Zr$_6$GeBi$_2$ in No. 189, ordered P$\bar{6}$2m structure with 42% unlike-atom pairs by MACE-MPA-0 (machine-learned potential) → isotropic shear modulus μ (Hill approximation) 48.63 GPa, E$_{VRH}$ 126.8 GPa, C11 169.9 GPa, C12 81.12 GPa, C13 80.04 GPa, C33 147.3 GPa
scandium monoselenide in No. 194, using the ScTe cell parameters by rev-vdW-DF2 (remark: doubtful) → avg. Fermi velocity v$_F$ 2.300 10⁵ m/s
MgSnSeTe in No. 156 by r2SCAN+rVV10 → ΔH$_f$ -0.60 eV/atom
Sn$_2$SiGe$_5$C$_2$ in No. 8, -1% isotropic strain within the (001) plane by DFT-LDA → mean density of states in a window of roughly ±0.2 eV centred on E$_F$ 0.102 states/eV per atom
Mg-Pd-Ag-Au compound Mg$_2$Pd$_5$Ag$_3$Au$_2$ in No. 8, under 5 GPa pressure by r²SCAN → unit-cell parameter a 11.87 angstrom, cell length b 4.005 angstrom, c 8.790 angstrom, calculated density 11.54 g/cm3, average nearest-neighbor distance 2.756 angstrom, shortest center-to-vertex distance in the Au coordination polyhedron 2.753 angstrom
ScAlPAs in No. 8 by MS2 (remark: doubtful: it includes the strain energy of another functional's geometry) → ΔH$_f$ -0.81 eV/atom
MgCdCl2 in R-3m by vdW-DF-C09 → volume 25.0 Å^3/atom
Co-Cu-In compound Co$_2$CuIn$_2$ in No. 139 by GGA-PBEsol → calculated density 9.348 g/cm3, average nearest-neighbor distance 2.607 angstrom, unit-cell parameter a 2.974 angstrom, c 16.52 angstrom, average nearest-neighbor distance at the 12-coordinate Co site 2.693 angstrom
gold tantalum chloride AuTaCl$_6$ in No. 148 by r²SCAN → volume 24.6 Å^3/atom
Sr$_2$GaP$_2$O$_8$F$_2$ in No. 14, +1.5% isotropic strain within the (001) plane by r²SCAN → calculated VBM–CBM gap 0.00 eV
Sn6N6TeS2 in P-31m by AM05 → calculated VBM–CBM gap 0.00 eV
Au$_6$Si$_2$O$_7$ in No. 12, using the Ag$_6$Si$_2$O$_7$ cell parameters by AM05 → mean density of states in a window of roughly ±0.4 eV centred on E$_F$ 0.173 states/eV per atom
NbMo$_3$CN$_3$ in No. 156, +1.6% isotropic strain within the (0001) plane by GGA-PBEsol → calculated VBM–CBM gap 0.00 eV
TiMoS$_2$Se$_2$ in No. 156 by rVV10 → volume 20.5 Å^3/atom
vanadium gallium oxide VGaO$_3$ in No. 194 by MACE-MPA-0 (machine-learned potential) → B$_0$ 178 GPa
Ta3VC4 in Pm-3m, +1.6% uniaxial strain along [001] by GGA-PBEsol → mean density of states in a window of roughly ±0.2 eV centred on E$_F$ 0.444 states/eV per atom, E(ε) − E(0) 4.373 meV atom⁻¹, uniaxial normal stress (compression negative) 9.188 GPa
In$_3$Ga$_5$As$_7$Sb in No. 6 by PET-OMat-S (machine-learned potential) → volume 26.8 Å^3/atom
Cu-Ni-Au-In compound CuNi$_2$AuIn$_2$ in No. 65, uniaxial [001] strain of +3% by SCAN+rVV10 → mean density of states in a window of roughly ±0.2 eV centred on E$_F$ 0.607 states/eV per atom
Ba2LaRuO6 in R-3, +3% uniaxial strain along [0001], other dimensions held by mBJ → highest spin moment of any atom 2.122 μB [experiment: unstrained Ba2LaRuO6 (P-1): ordered moment 1.96 μB (powder, for Ru, neutron diffraction)]
barium iron fluoride Ba$_2$FeF$_6$ in No. 139, magnetic moments reversed on every other (001) plane by GGA-PBEsol → mean density of states in a window of roughly ±0.4 eV centred on E$_F$ 0.369 states/eV per atom, highest spin moment of any atom 3.527 μB, E − E$_{FM}$ (reference started ferromagnetic) -1.23 meV per Fe atom [experiment: Ba2FeF6 (I4/mmm): ordered moment 3.46 μB (for Fe, 4.2 K)]
Ni2Ge in P4/nmm, +1% biaxial strain in the (001) plane by GGA-PBEsol → mean density of states in a window of roughly ±0.2 eV centred on E$_F$ 0.280 states/eV per atom, E(ε) − E(0) 2.025 meV atom⁻¹, mean biaxial stress (tension positive) 2.687 GPa
PbCd2HgSe4 in Ama2 by r²SCAN → ΔH$_f$ -0.52 eV/atom
Mg$_3$Zn$_5$S$_6$Te$_2$ in No. 156 by GGA-PBEsol → m$_e$* 0.18 m₀
C$_3$Cl$_3$N$_3$ in No. 15 by HSE06+D3(BJ) → m$_e$* 2.19 m₀
rock salt zirconium(IV) carbide in No. 225 by optB88-vdW → calculated VBM–CBM gap 0.00 eV
VPt3 in Pm-3m by vdW-DF-C09 → mean density of states in a window of roughly ±0.2 eV centred on E$_F$ 1.079 states/eV per atom, avg. Fermi velocity v$_F$ 2.494 10⁵ m/s, spin polarization ratio near the Fermi energy 74.44 %, isotropic shear modulus μ (Hill approximation) 124.9 GPa, E$_{VRH}$ 327.2 GPa, C11 395.9 GPa
CuS$_2$C$_2$O$_6$F$_6$ in No. 2, uniaxial [010] strain of -1% by rev-vdW-DF2 → volume 12.5 Å^3/atom [experiment: unstrained CuS2C2O6F6 (P-1): volume 13.02 Å³/atom (diffraction)]
BaTiO3 in Amm2 by AM05 → calculated minimum direct energy gap 2.562 eV [experiment: BaTiO3 (P4mm): smallest direct gap 3.05 eV (298 K, optical absorption)]
magnesium cadmium zinc oxide MgCd$_2$Zn$_2$O$_5$ in No. 21 by r²SCAN → ΔH$_f$ -1.69 eV/atom
aluminum sulfide Al$_3$S$_4$ in No. 12 by r²SCAN → ΔH$_f$ -1.04 eV/atom
chromium bismuth telluride Cr$_2$BiTe$_6$ in No. 162, magnetic moments reversed on every other (11$\bar{2}$0) plane by GGA-PBEsol → mean density of states in a window of roughly ±0.4 eV centred on E$_F$ 0.576 states/eV per atom, highest spin moment of any atom 2.647 μB, energy difference ΔE relative to the ferromagnetically initialised solution 64.22 meV per Cr atom
AlBNP in No. 12 by HSE → m$_e$* 0.56 m₀